MgZn2F6 (P-31m) by r2SCAN+rVV10 → average volume per atom 11.0 Å3/atom
half-Heusler MgPtSn by MS1 → average volume per atom 20.6 Å3/atom
Tl7InS4 (P3m1) by HSE → average volume per atom 32.1 Å3/atom
3R graphite (C) by vdW-DF-cx → average volume per atom 8.6 Å3/atom; vs expt.: volume = 8.74 Å³/atom (diffraction)
Sr2IrRhIn4 (Amm2) by r2SCAN+rVV10 → average volume per atom 23.7 Å3/atom
Ca2AgCuS4 (C2/m) by HSE → average volume per atom 21.2 Å3/atom
La3Ga2 (I4/mmm), -1.5% biaxial strain in the (001) plane by r²SCAN → average volume per atom 28.2 Å3/atom
GaAl3N3Sb (Cm) by GGA-PBEsol → average volume per atom 15.7 Å3/atom